First-principles data

Formula  Symmetry  System  measured  Theory  Remark  Result
monoclinic ZrTiWSi6  P2, #3  -  -  r²SCAN  -  formation energy -0.42 eV/atom
tetragonal ordered SrZr0.5Ti0.5O3  P4mm, #99  -  -  AM05  -  energy relative to the Pmm2 structure 3.38 meV/atom
MoSe2  -  sheet  -  LDA  -  computed smallest direct gap 1.647 eV
AuCu3-type YIn3  Pm-3m  -  -  PET-OMat-S (machine-learned potential)  -  lowest optical phonon at the zone centre (negative if imaginary) 87.47 cm⁻¹
monoclinic InGaAlP3  Cm, #8  -  -  r²SCAN  -  density 3.832 g/cm³; mean distance to the nearest neighbour 2.390 Å; lattice constant a 13.14 Å; lattice constant b 3.956 Å; lattice constant c 5.614 Å; β of the conventional cell 115.3 °
Pb2HfSnO6  P4/mmm  -  -  GGA-PBE  doubtful  hole mass (harmonic mean over directions) 1.671 m_e
ZrVC2  R-3m  -  -  LDA (VWN)  -  density of states within about 0.2 eV of the Fermi level 0.458 states/eV per atom; mean Fermi velocity 3.908 10⁵ m/s
tetragonal TiInP2  P4/mmm, #123  -  -  LDA  without LO-TO splitting  highest zone-center phonon frequency 324 cm-1
NaV2O5  Pmmn  -  -  LAK  -  net magnetic moment 0.12 μB/atom
rhombohedral PbNb2O6  R3, #146  -1% biaxial strain in the (0001) plane  unstrained PbNb2O6 (R3m): volume = 13.62 Å³/atom (diffraction)  r²SCAN  doubtful  volume 13.7 Å³/atom
orthorhombic ZrVH3  Cmcm, #63  -  -  MACE-MPA-0 (machine-learned potential)  doubtful: it relaxed to a cell whose proportions differ from the given one's by over 8%  lowest optical phonon at the zone centre (negative if imaginary) 96.24 cm⁻¹
K6O2BrI  P4/mmm  -  -  GGA-PBE  -  lowest optical phonon at the zone centre (negative if imaginary) 40.83 cm⁻¹
RbSrLaMoO6  F-43m  -  -  LDA  -  computed smallest direct gap 1.989 eV
cubic VW  Pm-3m, #221  -  -  MACE-MPA-0 (machine-learned potential)  -  volume 14.7 Å³/atom
Hf2Zr2CN3  R3m  -  -  GGA-PBEsol  -  volume 11.8 Å³/atom
trigonal CdZn2Te3  P3m1, #156  +2% uniaxial strain along [1-100]  -  GGA-PBE  -  lowest optical phonon at the zone centre (negative if imaginary) 30.91 cm⁻¹
trigonal MgCdZnS3  P3m1, #156  -  -  PBEsol+D3  -  mean electron effective mass 0.17 m_e
trigonal Sn7Si5  P3m1, #156  at 0.5 GPa  -  GFN1-xTB (tight binding)  -  volume 27.8 Å³/atom
V2WMo2C5  R-3m  -  -  GGA-PBEsol  -  volume 9.6 Å³/atom
tetragonal NaMgAs  P4/nmm, #129  -  -  r²SCAN  -  static dielectric constant 15.9
rhombohedral Y4InN5  R-3m, #166  -  -  MACE-MPA-0 (machine-learned potential)  -  formation energy -1.34 eV/atom
V5B2As  I4/mcm  -  -  GGA-PBE  -  volume 11.4 Å³/atom
cotunnite HfO2  Pnma, #62  -  HfO2 (amorphous): band gap = 5.7 eV (electron energy loss spectroscopy)  r2SCAN+rVV10  -  computed band gap 3.92 eV
orthorhombic Fe4Co3Ni  Cmmm, #65  -0.75% uniaxial strain along [010]  -  GGA-PBE  -  volume 11.5 Å³/atom
cubic Y3InN4  Pm-3m, #221  -  -  PET-MAD-S 1.6 (machine-learned potential)  -  shear modulus (Hill average) 114.5 GPa; Young's modulus (Hill average) 276.8 GPa; elastic constant C11 309.7 GPa; elastic constant C12 82.51 GPa; elastic constant C44 115.1 GPa
orthorhombic TaNbSe5  Pmm2, #25  -  -  GGA-PBEsol  -  computed band gap 0.30 eV
orthorhombic InBAsP  Pmn2_1, #31  -  -  GGA-PBEsol  -  lowest optical phonon at the zone centre (negative if imaginary) 49.87 cm⁻¹
cubic ordered Cd0.25Hg0.75Se  P-43m, #215  -1% biaxial strain in the (001) plane  -  Stillinger-Weber (force field)  -  volume 27.8 Å³/atom
Sr2N  R-3m  -  -  PET-OMAD-S (machine-learned potential)  -  volume 30.5 Å³/atom
orthorhombic Pb2BiTaO6  Amm2, #38  +1.12% shear strain between [001] and [100]  -  GGA-PBEsol  -  hole mass (harmonic mean over directions) 0.595 m_e; energy relative to the unstrained cell -0.048 meV/atom; shear stress -0.078 GPa
tetragonal LaCuOSe  P4/nmm, #129  -  volume = 18.19 Å³/atom (diffraction)  MACE-MPA-0+D3(BJ) (machine-learned potential)  -  volume 17.6 Å³/atom
tetragonal LaLuY2O6  I-42m, #121  -  -  r²SCAN  -  density 6.639 g/cm³; mean distance to the nearest neighbour 2.236 Å; lattice constant a 5.905 Å; lattice constant c 8.431 Å; mean distance from the Y site to its 6 nearest neighbours 2.198 Å